DFT results

compound  space group  case  observed  method  remark  result
YPt6B2  P6/mmm  -  -  DFT-PBEsol  -  average volume per atom 16.1 A^3/atom
WCuAl  Imma  on the lattice of TaCuAl  -  HISS  -  electronic density of states near the Fermi level (within about 0.2 eV) 0.209 states/eV per atom
Mg2O7SrTi2  Imm2  -1% uniaxial deformation along [100]  -  DFT-r2SCAN  -  distance from Mg to its farthest first-shell neighbor 2.220 Å; mean transverse strain ε_trans 0.389 %
PdGe  P213  on the lattice of NiGe  -  DFT-r2SCAN  doubtful: the average over energy may be far from the value at the Fermi level itself, and can even change the other way  electronic density of states near the Fermi level (within about 0.2 eV) 0.227 states/eV per atom
InIrLiTa  F-43m  -  -  MVS  doubtful  hole effective mass (harmonic mean over directions) 0.380 m0
zirconium triselenide (ZrSe3)  P21/m  (001) biaxial strain, ε = +1.5%  unstrained ZrSe3 (monoclinic quasi-1D ZrSe3, P21/m): highest zone-centre phonon 300 cm⁻¹ (Raman scattering)  r2SCAN+D3(BJ)  without LO-TO splitting  highest-frequency Γ mode without LO–TO splitting 306 cm⁻¹
Al2InP2Sb  P3m1  (0001) biaxial strain, ε = +3.6%  -  vdW-DF2  -  electronic density of states near the Fermi level (within about 0.2 eV) 0.086 states/eV per atom; strain-induced change in total energy 21.06 meV/atom; average in-plane stress (tensile positive) 3.296 GPa
BaNiO4Sr2  C2/c  under an applied pressure of 5 GPa  -  DFT-PBEsol  -  lowest zone-centre optic mode frequency (negative when imaginary) 81.19 cm⁻¹
Mg2HfO4  C2/m  -  -  PBEsol+U  -  theoretical band gap 3.87 eV
Cu2In  I4/mmm  -  -  DFT (LDA)  doubtful: it includes the strain energy of another functional's geometry  energy difference ΔE with respect to the Fd-3m phase 64.98 meV/atom
InBiS2  P2/c  on the lattice of AlBiS2  -  DFT-HSE06  -  theoretical band gap 0.00 eV
Ca2MgPd2  Immm  (001) biaxial strain, ε = +1.6%  -  AM05  -  electronic density of states near the Fermi level (within about 0.2 eV) 0.425 states/eV per atom